Simulation summary

Compound & Space group & System & expt. & Theory & Remark & Result \\
\hline
orthorhombic Rb₂Se₂S & Cmc2₁ & (001) facet & - & r2SCAN+rVV10 & may be polar & surface energy 0.28 J m-2 \\
rhombohedral InGeTe₃ & R3̄ & - & - & r2SCAN+rVV10 & - & D_calc 5.95 g/cm^3; energy relative to competing phases -26 meV atom⁻¹; energy of cohesion 3.11 eV atom⁻¹ \\
orthorhombic DyTaN₂ & Pnma & - & - & r2SCAN & - & formation energy -1.66 eV atom⁻¹ \\
orthorhombic Al₄SbP₃ & Amm2 & - & - & r2SCAN+rVV10 & - & shear modulus 45 GPa; Young's modulus (Y) 113 GPa \\
MgSiO3 & Pbcn & - & MgSiO3 (enstatite, Pbca): band gap = 8.8 eV (300 K, normal-incidence specular reflectance) & an optimally tuned hybrid & - & computed band gap E_g 8.67 eV \\
trigonal Ti₃C₂ & P3̄m1 & - & - & r2SCAN & - & formation energy -0.85 eV atom⁻¹ \\
tetragonal PbSnTe₂ & P4/mmm & - & - & HSE06 & - & computed direct band gap 0.35 eV; computed energy gap including spin-orbit interaction 0.00 eV \\
triclinic MgSi₂O₅ & P1̄ & - & - & r2SCAN+rVV10 & - & shear modulus 103 GPa; Young's modulus (Y) 254 GPa \\
orthorhombic SrAu₂Ga & Pnma & - & - & r2SCAN & - & total magnetic moment per atom 0.00 μB/atom \\
η-Nb₃Ni₂Si & - & - & - & r2SCAN & - & total magnetic moment per atom 0.00 μB/atom \\
TiTaMo & I4mm & (001) surface, slab: large & - & RPBE & - & hydrogen adsorption energy calculated with the RPBE functional -0.594 eV \\
PrY3In4(AsO4)8 & I-42m & - & - & B3LYP & - & volume 13.2 Å³ per atom \\
tetradymite (Bi₂Te₂S) & R3̄m & (0001) facet & - & HSE06, as a correction to r2SCAN+rVV10 & - & E_vac − E_VBM (HSE06) 5.19 eV; electron affinity χ calculated with HSE06 4.56 eV \\
trigonal SrZn₇O₈ & P3m1 & (101̄0) facet & - & the study of adsorption in HSE06+D4 (starting from r2SCAN's structures) & - & hydrogen adsorption energy E_ads at the HSE06-D4 level 0.16 eV \\
rock-salt silver fluoride & Fm3̄m & - & formation enthalpy = -205 kJ/mol, or -1.06 eV per atom (at 298 K, from a thermochemical table) & r2SCAN+rVV10 & - & formation energy -1.15 eV atom⁻¹ \\
cubic Y₄Ge₃ & I4̄3d & (211) facet & - & r2SCAN & - & E_ad (intact H₂, r2SCAN) -0.18 eV \\